## PtAgBi$_2$ [P-3m1, trigonal], Sb-for-Bi substitution, 1 out of 18
HSE12s results
density of states within about 0.4 eV of the Fermi level: 0.306 states/eV per atom

## (110) gadolinium chromate(V) zircon surface, 5.1 Å thick
PBEsol+SOC results
surface energy: 0.7 J/m2

## SrPt$_3$Ga$_2$ [P6/mmm, hexagonal]
DFT (PBEsol) results
shear modulus (Hill average): 69.47 GPa
Young's modulus (Hill average): 179.7 GPa
elastic constant C11: 231.2 GPa
elastic constant C12: 81.06 GPa
elastic constant C13: 105.5 GPa
elastic constant C33: 268.7 GPa

## V3Cr3Ge2 [R32]
DFT (PBEsol) results
volume: 12 Å³/atom

## (11-20) La$_2$RuAlO$_6$ surface [R-3, rhombohedral], 11.1 Å thick
r2SCAN meta-GGA results
largest spin moment on one atom: 0.663 μB

## PdAuBi$_6$ [R-3, rhombohedral], neutral antisite Bi on the Au sublattice, 32-site supercell
optB88-vdW results
density of states within about 0.4 eV of the Fermi level: 0.536 states/eV per atom

## B-tantala
DFT (PBEsol) results
volume: 12 Å³/atom
observed: Ta2O5 (Pmmm): volume = 12.73 Å³/atom (diffraction)

## (010) Cd$_3$Se$_2$Te surface [Fdd2, orthorhombic], 19.8 Å thick
r2SCAN meta-GGA results
surface energy: 0.3 J/m2